Calculated properties

Q: What does r²SCAN give for the (11-20) surface plane of rhombohedral Ga2NP in No. 160 (3.5 Å thin film)?
A: The ionization energy is 5.93 eV.

Task: estimate the PBEsol+D3(BJ) result for the (001) surface of GeSiO4 in P21/c (4.7 Å film).
Answer: ionization energy 8.22 eV

Q: What does PBE+D3 give for the (0001) surface plane of hexagonal tripotassium phosphide in No. 194 (15.2 Å thin film)?
A: The ionization energy is 2.11 eV.

Q: What does GGA-PBE give for the (100) surface plane of orthorhombic GeO4Ti in No. 65 (13.0 Å thin film)?
A: The ionization energy is 7.60 eV.

Q: What does GGA-PBE give for a two-dimensional structure of GeIPSn?
A: The ionization energy is 5.10 eV.

Task: estimate the r²SCAN+rVV10 result for a two-dimensional structure of rhombohedral Sb2SnTe4 in No. 166 (2L).
Answer: ionization energy 4.72 eV

Q: What does r²SCAN+D3(BJ) give for the (110) surface of 3C-SiC in F-43m (13.9 Å film, hydrogen-capped)?
A: The ionization energy is 5.29 eV.

Q: What does LDA give for a two-dimensional structure of CdCl2-type manganese dichloride (2L) (remark: not the ground state)?
A: The ionization energy is 6.37 eV.

In the lab, CuInSe2 (I-42d) shows an ionisation energy of 5.65 eV (single crystal, (011) face, photoelectron spectroscopy).
Q: What does GGA-PBEsol give for the (110) surface plane of chalcopyrite copper indium selenide (8.2 Å thin film)?
A: The ionization energy is 5.05 eV.

Task: estimate the HSE06@PBE result for a (10-10) surface slab of H6MgSr2 (~9 Å thick, indexed on the ordered crystal's axes, outermost H replaced by I).
Answer: ionization energy 5.73 eV

Task: estimate the GGA-PBE result for the (11-20) surface plane of rhombohedral CdHgSTe in No. 160 (8.7 Å thin film).
Answer: ionization energy 5.32 eV

Q: What does HSE06@PBE give for the (100) surface of BaZnAsF in P4/nmm (6.3 Å film)?
A: The ionization energy is 3.89 eV.

Q: What does revPBE+D3(BJ) give for a two-dimensional structure of rhombohedral cadmium dichloride in No. 166 (2L)?
A: The ionization energy is 8.03 eV.

Task: estimate the LAK result for the (010) surface plane of monoclinic AlGaInP3 in No. 8 (8.0 Å thin film).
Answer: ionization energy 5.87 eV

Task: estimate the HSE06@PBE result for the (100) surface plane of orthorhombic GaIn2P3 in No. 44 (8.0 Å thin film).
Answer: ionization energy 5.65 eV

Q: What does GGA-PBE give for the (010) surface of Ti2N2O in Cmc21 (9.1 Å film)?
A: The ionization energy is 4.71 eV.

Task: estimate the GGA-PBE result for a (11-20) surface slab of Al2Ga3Sb5 (~9 Å slab cut parallel to {110} of the cubic parent structure, with Bi occupying the outermost Sb sites).
Answer: ionization energy 4.21 eV

Task: estimate the GGA-PBEsol result for a sheet of WMoSe4 in C2/m (1 layer).
Answer: ionization energy 5.37 eV

Task: estimate the GGA-PBE result for the (11-20) surface plane of trigonal GeSeSn2Te2 in No. 156 (6.5 Å thin film).
Answer: ionization energy 4.69 eV

Q: What does GGA-PBEsol give for the (010) surface plane of monoclinic GeSnTe2 in No. 8 (4.3 Å thin film)?
A: The ionization energy is 4.41 eV.

Q: What does HSE06@PBE give for the (11-20) surface plane of trigonal HgMgS4Zn2 in No. 156 (5.9 Å thin film)?
A: The ionization energy is 6.79 eV.

Task: estimate the GGA-PBE result for the (010) surface of ZnTiO3 in Pna21 (5.1 Å film).
Answer: ionization energy 6.49 eV

Q: What does HSE give for a two-dimensional structure of GeSb2Se2Te2 (remark: doubtful)?
A: The ionization energy is 6.25 eV.

Q: What does GGA-PBE give for the (10-10) surface plane of rhombohedral AlN2Sc in No. 166 (3.5 Å thin film)?
A: The ionization energy is 4.13 eV.

Task: estimate the PW91 result for the (11-20) surface of CuInO2 in R3m (3.4 Å film).
Answer: ionization energy 5.03 eV

Task: estimate the PBE+D3 result for the (100) surface plane of tetragonal BiCuOTe in No. 129 (8.0 Å thin film).
Answer: ionization energy 3.83 eV

Task: estimate the r²SCAN+rVV10 result for a sheet of SnHfO3 in R-3 (1 layer).
Answer: ionization energy 5.86 eV

Q: What does GGA-PBEsol give for the (010) surface plane of orthorhombic GeSi5 in No. 44 (H-passivated thin film, t = 17.4 Å)?
A: The ionization energy is 4.51 eV.

Measurements on AlN (P63mc) find an ionisation energy of 9.5 eV (air-exposed epitaxial film, unchanged after sputter and anneal, synchrotron ARUPS).
Task: estimate the MS2 result for the (110) surface plane of cubic aluminium nitride in No. 216 (7.7 Å thin film).
Answer: ionization energy 5.50 eV

Q: What does HSE06@PBE give for a sheet of Al3BN4?
A: The ionization energy is 6.22 eV.

Task: estimate the GGA-PBE result for the (110) surface plane of orthorhombic As3Ga2In in No. 36 (4.0 Å thin film).
Answer: ionization energy 5.43 eV

Task: estimate the GGA-PBE result for the (001) surface plane of gamma-NOTa (6.4 Å thin film).
Answer: ionization energy 5.87 eV